First-principles data

1. B₂CLaRh₂ (space group I4/mmm, tetragonal): r2SCAN+D3(BJ)-ATM electronic density of states near the Fermi level (within about 0.2 eV) 0.337 states/eV per atom
2. Ge₂Hf₆Ni (space group P-62m, hexagonal): BEEF-vdW electronic density of states near the Fermi level (within about 0.2 eV) 0.871 states/eV per atom
3. Y2Cu3Zn (space group Cm): r2SCAN electronic density of states near the Fermi level (within about 0.2 eV) 0.627 states/eV per atom, Drude ħω_p (rms average over x, y and z) 3.958 eV, orientation-averaged ρλ product 14.34 10⁻¹⁶ Ω m²
4. NiSiV (space group P6₃/mmc, hexagonal): AM05 electronic density of states near the Fermi level (within about 0.2 eV) 0.934 states/eV per atom
5. CoPtSe₄ (space group P2/m, monoclinic), +3% [010] uniaxial strain: r2SCAN electronic density of states near the Fermi level (within about 0.2 eV) 0.289 states/eV per atom
6. MoSi2-type AlAu₂ (space group I4/mmm, tetragonal): PBEsol electronic density of states near the Fermi level (within about 0.2 eV) 0.235 states/eV per atom, ⟨v_F⟩ 11.57 10⁵ m/s
7. AlCaNi₄ (space group F-43m, cubic), lattice parameters set to CaMgNi₄ values: PBEsol+SOC electronic density of states near the Fermi level (within about 0.2 eV) 0.820 states/eV per atom
8. AgAu₂Ga₂ (space group P-3m1, trigonal): PBEsol+SOC electronic density of states near the Fermi level (within about 0.2 eV) 0.288 states/eV per atom
9. O₄WY (space group Cmmm, orthorhombic), biaxially strained by -1% in the (001) plane: BEEF-vdW electronic density of states near the Fermi level (within about 0.2 eV) 0.442 states/eV per atom, strain energy E_s 2.544 meV atom⁻¹, direction-averaged in-plane stress σ_ip (positive for tension) -2.687 GPa
10. BiCdGaSe (space group R3m, rhombohedral): HSE06 electronic density of states near the Fermi level (within about 0.2 eV) 0.020 states/eV per atom
11. BiNi₆Sb (space group Cmmm, orthorhombic): vdW-DF2 (remark: doubtful: it relaxed to a cell whose proportions differ from the given one's by over 8%) electronic density of states near the Fermi level (within about 0.2 eV) 1.019 states/eV per atom
12. eta-AuSn₄ (space group Ccce, orthorhombic), -3% [100] uniaxial strain: r2SCAN electronic density of states near the Fermi level (within about 0.2 eV) 0.397 states/eV per atom, longitudinal stress in uniaxial tension (+) or compression (−) -2.583 GPa
13. GaLa₄Mg (space group P4/mmm, tetragonal): WC (remark: doubtful) electronic density of states near the Fermi level (within about 0.2 eV) 1.417 states/eV per atom
14. GeTaY (space group P4/nmm, tetragonal), lattice parameters set to YZrGe values: PBEsol electronic density of states near the Fermi level (within about 0.2 eV) 0.977 states/eV per atom, Drude ħω_p (rms average over x, y and z) 2.911 eV, in-plane Drude plasma frequency 3.201 eV, c-axis Drude plasma frequency 2.217 eV, orientation-averaged ρλ product 16.15 10⁻¹⁶ Ω m², basal-plane ρλ 13.31 10⁻¹⁶ Ω m²
15. Se₃SnTeZr (space group P3m1, trigonal): LDA+SOC electronic density of states near the Fermi level (within about 0.2 eV) 0.221 states/eV per atom
16. AuNiTi₂ (space group P4mm, tetragonal), biaxially strained by +2.4% in the (100) plane: SCAN+rVV10 electronic density of states near the Fermi level (within about 0.2 eV) 0.758 states/eV per atom, ⟨v_F⟩ 2.908 10⁵ m/s
17. L21 AlCo₂Nb, biaxially strained by +0.8% in the (001) plane: HSE06 electronic density of states near the Fermi level (within about 0.2 eV) 0.264 states/eV per atom, spin polarisation near the Fermi level -8.12 %, largest local spin magnetic moment μ_spin 1.465 μB, strain energy E_s 1.513 meV atom⁻¹, direction-averaged in-plane stress σ_ip (positive for tension) 2.237 GPa [measured: unstrained AlCo2Nb (Fm-3m): ordered moment = 0.67 μB (for Co)]
18. Hf₄Mg₃Zr₂ (space group P-1, triclinic), external pressure of 4 GPa: PBEsol electronic density of states near the Fermi level (within about 0.2 eV) 0.606 states/eV per atom
19. Fe3Ge (space group Pm-3m): r2SCAN+SOC electronic density of states near the Fermi level (within about 0.2 eV) 0.384 states/eV per atom, largest local spin magnetic moment μ_spin 2.710 μB, magnitude of the largest atomic orbital magnetic moment 0.051 μB [measured: ordered moment = 2.2 μB (for Fe, magnetization and Mossbauer spectroscopy)]
20. TaNb2Mo3 (space group P4/mmm), on the lattice of TaW2Mo3: MS-B86bl electronic density of states near the Fermi level (within about 0.2 eV) 0.553 states/eV per atom
21. BPtRh₂Sc (space group P4/mmm, tetragonal): WC electronic density of states near the Fermi level (within about 0.2 eV) 0.061 states/eV per atom
22. Au₂Nb (space group P6/mmm, hexagonal), external pressure of 4 GPa: optB86b-vdW electronic density of states near the Fermi level (within about 0.2 eV) 0.315 states/eV per atom, ⟨v_F⟩ 6.178 10⁵ m/s
23. Cs₂FI₃V (space group Immm, orthorhombic), +2% [010] uniaxial strain: LDA electronic density of states near the Fermi level (within about 0.2 eV) 0.456 states/eV per atom, spin polarisation near the Fermi level 100 %, largest local spin magnetic moment μ_spin 2.903 μB
24. Au₃BaIn (space group I4mm, tetragonal): HSE06 electronic density of states near the Fermi level (within about 0.2 eV) 0.328 states/eV per atom
25. Ni₄ScTi (space group F-43m, cubic): MS1 electronic density of states near the Fermi level (within about 0.2 eV) 0.756 states/eV per atom
26. CHf₃N₃Ti (space group Pm-3m, cubic), lattice parameters set to Hf₃ZrCN₃ values: OFR2 electronic density of states near the Fermi level (within about 0.2 eV) 0.382 states/eV per atom
27. SnGeAs2 (space group I-42d): r2SCAN (remark: doubtful: it relaxed to a cell whose proportions differ from the given one's by over 8%) electronic density of states near the Fermi level (within about 0.2 eV) 0.264 states/eV per atom, elastic stiffness constant C11 90.36 GPa, elastic stiffness constant C12 51.00 GPa, elastic stiffness constant C13 34.62 GPa, elastic stiffness constant C33 29.78 GPa, elastic stiffness constant C44 17.91 GPa
28. C₂Ge₃Sn (space group Cm, monoclinic), external pressure of 2 GPa: mBEEF electronic density of states near the Fermi level (within about 0.2 eV) 0.279 states/eV per atom
29. VPd7 (space group I4/mmm), +2% uniaxial strain along [110], other dimensions held: PBEsol electronic density of states near the Fermi level (within about 0.2 eV) 1.033 states/eV per atom, strain energy E_s 5.700 meV atom⁻¹, longitudinal stress in uniaxial tension (+) or compression (−) 6.169 GPa
30. HfNb3CN2 (space group Imm2): mTASK electronic density of states near the Fermi level (within about 0.2 eV) 0.388 states/eV per atom
31. Ti3WPt2 (space group P4/mmm): r2SCAN electronic density of states near the Fermi level (within about 0.2 eV) 0.837 states/eV per atom, Drude ħω_p (rms average over x, y and z) 4.635 eV, in-plane Drude plasma frequency 4.965 eV, c-axis Drude plasma frequency 3.890 eV, orientation-averaged ρλ product 9.729 10⁻¹⁶ Ω m², basal-plane ρλ 8.295 10⁻¹⁶ Ω m²
32. AlHf4N4 (space group I4/m): HSEsol+SOC electronic density of states near the Fermi level (within about 0.2 eV) 0.363 states/eV per atom